Au4In3Sn3Sb2 (gold indium tin antimonide) (space group R3m) by HSE06 hybrid DFT -> atomic volume 25.1 Å^3/atom
Mn-Ni compound MnNi5 (space group P-62m) by MEAM (force field) -> atomic volume 11.2 Å^3/atom
Pb3SSeSnTe2 (space group C2) by GGA-PBEsol -> atomic volume 29.9 Å^3/atom
CuZnO2 (copper zinc oxide) (space group P3m1), under uniaxial strain of -1% in the [1-100] direction by vdW-DF-cx -> atomic volume 11.7 Å^3/atom
Ti5Al2C3 (titanium aluminum carbide) (space group R-3m), under biaxial strain of -2% in the (11-20) plane by SevenNet-l3i5 (machine-learned potential) -> atomic volume 12.9 Å^3/atom
Pd2F5 (palladium fluoride) (space group C2/c) by PET-OMat-S (machine-learned potential) -> atomic volume 14.0 Å^3/atom
Fe5Co4Si3 (iron cobalt silicide) (space group Imm2) by GGA-PBEsol -> atomic volume 10.6 Å^3/atom
Cd4ZnS5 (space group I-4m2) by GGA-PBEsol -> atomic volume 23.6 Å^3/atom
pyrite-type GeN2, under uniaxial strain of -2% in the [111] direction by HSE06 hybrid DFT -> atomic volume 8.3 Å^3/atom
Ge6Ni5Pd3Sn2Sr4 (space group Fmm2) by r2SCAN meta-GGA -> atomic volume 19.0 Å^3/atom
MgSiO3 (space group P21/c) by r2SCAN+D3(BJ) -> atomic volume 10.3 Å^3/atom; vs measured: MgSiO3 (Pbca): volume 10.40 Å³/atom (diffraction)
In3As2Sb (space group P-3m1), +1.2% uniaxial strain along [0001] by PET-OMat-S (machine-learned potential) -> atomic volume 25.5 Å^3/atom
Ni-Cu-Al compound NiCuAl3 (space group Imm2) by GGA-PBEsol -> atomic volume 13.1 Å^3/atom
Na5HF4 (space group C2/m), -0.5% biaxial strain in the (010) plane by GGA-PBEsol -> atomic volume 12.5 Å^3/atom
TaO (tantalum monoxide) (space group I-4m2) by r2SCAN meta-GGA (remark: doubtful) -> atomic volume 12.6 Å^3/atom; vs measured: TaO (Fm-3m): volume 10.50 Å³/atom (diffraction)
Pb5SnSe6 (lead tin selenide) (space group C2/m) by r2SCAN meta-GGA -> atomic volume 29.2 Å^3/atom
C32H16O6 (space group P2_1/c) by HSE06+D3(BJ) (remark: doubtful: the cell isn't fully relaxed) -> atomic volume 10.2 Å^3/atom; vs measured: volume 10.56 Å³/atom (diffraction)
Cu2CdSnS4 (copper cadmium tin sulfide) (space group Ama2) by GGA-PBEsol -> atomic volume 20.8 Å^3/atom
Mo3Ge (space group P63/mmc) by HSE06 hybrid DFT -> atomic volume 15.1 Å^3/atom
Hg2Se3Te2Zn3 (space group Cm) by Stillinger-Weber (force field) -> atomic volume 26.9 Å^3/atom
PbSnBeSe3 (space group I4mm) by r2SCAN meta-GGA -> atomic volume 25.6 Å^3/atom
CuNbO3 (copper niobium oxide) (space group R-3) by r2SCAN meta-GGA -> atomic volume 11.4 Å^3/atom; vs measured: CuNbO3 (C2/m): volume 13.54 Å³/atom (diffraction)
C4H5NO4Te (space group P-1) by HSE06+D3(BJ) (remark: doubtful: it relaxed to a cell whose proportions differ from the given one's by over 8%) -> atomic volume 11.1 Å^3/atom
LaInS2 (lanthanum indium sulfide) (space group R-3m), under biaxial strain of -1.5% in the (0001) plane by PET-OMat-S (machine-learned potential) -> atomic volume 28.7 Å^3/atom